Calculated properties

Cs2ThI6 (Fm-3m)
functional: PBEsol
polycrystalline shear modulus in the Voigt-Reuss-Hill approximation: 5.10 GPa
Hill Young's modulus E_H: 13.12 GPa
C11: 15.36 GPa
C12: 7.71 GPa
C44: 6.18 GPa

AuIn (Pnma, No. 62), uniaxially strained by +2.4% along [100]
functional: r2SCAN
DOS within ~0.2 eV of E_F: 0.302 states/eV per atom
uniaxial normal stress (compression negative): 0.486 GPa

AlNdSi2 (P-3m1, No. 164), +0.8% isotropic strain within the (0001) plane
functional: PBEsol
lattice constant a: 4.127 Å
c lattice constant: 10.93 Å
density: 4.682 g cm⁻³
mean NN distance: 2.590 Å
shortest Nd–X distance (X in the first shell): 2.995 Å
maximum distance from Nd to its first-shell neighbors: 3.469 Å

Cu2Ni5 (Immm, No. 71)
functional: PBEsol
DOS within ~0.2 eV of E_F: 1.464 states/eV per atom
degree of spin polarisation around E_F: -73.04 %
largest on-site spin moment: 0.562 Bohr magnetons

AuCs2CuI6 (I4/mmm, No. 139)
functional: vdW-DF-C09
E_form: -1.17 eV atom⁻¹

RhTi8 (I4/mmm, No. 139), under an applied pressure of 12 GPa
functional: r2SCAN
atomic volume: 15.2 Å3/atom

Fe2PtPd3Ni2 (Pmmm)
functional: vdW-DF-C09
total magnetic moment per atom: 1.13 μB/atom

CuY (Cmcm, No. 63)
functional: optB88-vdW
atomic volume: 21.6 Å3/atom

Co2NiTi (P4/mmm, No. 123), under an applied pressure of 7.5 GPa
functional: AM05
atomic volume: 10.7 Å3/atom

PbTe (I4/mmm, No. 139)
functional: SCAN+rVV10
atomic volume: 35.7 Å3/atom
expt.: PbTe (Fm-3m): volume = 29.18 Å³/atom (diffraction)

Au2CdGeSe3Te (Cm)
functional: r2SCAN
E_form: -0.21 eV atom⁻¹

CoSe5Ta (Cmcm, No. 63), in the TaCoTe5 lattice
functional: optB88-vdW
degree of spin polarisation around E_F: -52.60 %
largest on-site spin moment: 1.255 Bohr magnetons

PtS6Se2Zr3 (P3m1, No. 156)
functional: r2SCAN+D3(BJ)
atomic volume: 22.7 Å3/atom

HfO4Sn (P-4m2, No. 115)
functional: r2SCAN
lattice constant a: 3.560 Å
c lattice constant: 5.324 Å
density: 8.889 g cm⁻³
mean NN distance: 2.031 Å

triclinic CaGe2O5, +3% isotropic strain within the (010) plane
functional: LC-ωPBE
theoretical bandgap energy: 9.76 eV

LiLuPdGe (F-43m)
functional: optB86b-vdW
m_h* (harmonic average over directions): 0.214 m_0
polycrystalline shear modulus in the Voigt-Reuss-Hill approximation: 40.91 GPa
Hill Young's modulus E_H: 107.6 GPa
C11: 125.2 GPa
C12: 82.77 GPa

O4SbYb (I41/amd, No. 141)
functional: PBEsol
effective mass of electrons: 0.33 m_0

AlAuNb (P63/mmc, No. 194)
functional: PBEsol
bulk elastic modulus: 172 GPa

C16Co2F24S8 (P-1, No. 2)
functional: r2SCAN+rVV10
lattice constant a: 7.859 Å
length of lattice vector b: 9.497 Å
c lattice constant: 9.835 Å
density: 2.469 g cm⁻³
mean NN distance: 1.434 Å

Br2CsH (I4/mcm, No. 140)
functional: PBEsol
frequency of the lowest Γ-point optical mode (negative values denote imaginary frequencies): 25.54 cm⁻¹
⟨ε_∞⟩: 2.878
direction-averaged n(0): 1.697
Δn (n_e − n_o): -0.151

La3PSb5Y3 (P1, No. 1)
functional: r2SCAN
remark: doubtful: a label or description may not fit the structure that was computed
length of lattice vector b: 7.718 Å
c lattice constant: 7.718 Å

ordered Mg0.4Zn0.6S0.6Te0.4 (R3m, No. 160)
functional: r2SCAN
m_h* (harmonic average over directions): 0.333 m_0

C5H4P2O3Se2 (P-1, No. 2)
functional: optB88-vdW
m_h* (harmonic average over directions): 2.466 m_0

urea phase I (CH4N2O), under an applied pressure of 3 GPa
functional: rVV10
effective mass of electrons: 0.73 m_0